First-principles data

[optB86b-vdW] Mn2FeGa in Fm-3m, No. 225, neutral vacant Mn site, 32-atom supercell, referenced to the pure elements (remark: doubtful: it includes the strain energy of another functional's geometry): defect formation enthalpy ΔHf = 0.90 eV
[HISS] ZrAu2 in I4/mmm, No. 139, (100) slab, d_slab = 5.3 Å: workfunction = 4.19 eV
[r2SCAN] Sc3ZrO in Cm, No. 8, neutral vacant Zr site (13-fold site), 30-atom host supercell: mean density of states in a window of roughly ±0.4 eV centred on EF = 1.012 states/eV per atom
[LDA] CsK2At3 in P-3m1, (10-10) surface, 13.5 Å film: calculated bandgap = 1.99 eV
[PBEsol] In2Ga2PSb3 in R-3m, No. 166, (11-20) slab, d_slab = 4.0 Å: mean density of states in a window of roughly ±0.2 eV centred on EF = 0.229 states/eV per atom
[r2SCAN] MnFe9CoPt in P4mm, neutral Fe vacancy (site 3 of 6), 24-atom cell: mean density of states in a window of roughly ±0.4 eV centred on EF = 0.605 states/eV per atom, spin polarisation in the vicinity of the Fermi level = -56.15 %, total spin moment ms of the cell = 59.4 Bohr magnetons, highest spin moment of any atom = 3.628 Bohr magnetons
[HSE06] gamma-MnO2 in C2/m (remark: not the ground state): cell volume per atom = 9.6 Å3/atom; vs experiment: volume = 9.73 Å³/atom (diffraction)
[LDA] InGa3P3Sb in Pmm2, No. 25, Sn-on-Sb substitution, site fraction 1/4 (remark: doubtful: it includes the strain energy of another functional's geometry): substitution energy = 0.27 eV
[LDA] β-RbCO2, (010) slab, d_slab = 5.6 Å (remark: doubtful: it includes the strain energy of another functional's geometry): surface formation energy = 1.52 J/m2
[r²SCAN+SOC] MgCd5ZnTe7 in R3m, No. 160, neutral vacant Te site (site 7 of 7), 42-atom supercell, referenced to the pure elements (remark: doubtful: it includes the strain energy of another functional's geometry): defect formation enthalpy ΔHf = 2.91 eV
[r2SCAN] Ca3Ag2Zn2P4 in P-3m1, neutral Ag-on-P antisite (3-fold site), 33-atom cell: mean density of states in a window of roughly ±0.4 eV centred on EF = 0.231 states/eV per atom
[HSE06] AgCuAl2S4 in I-42m, (100) surface, 10.6 Å film (remark: doubtful: it includes the strain energy of another functional's geometry): surface formation energy = 1.16 J/m2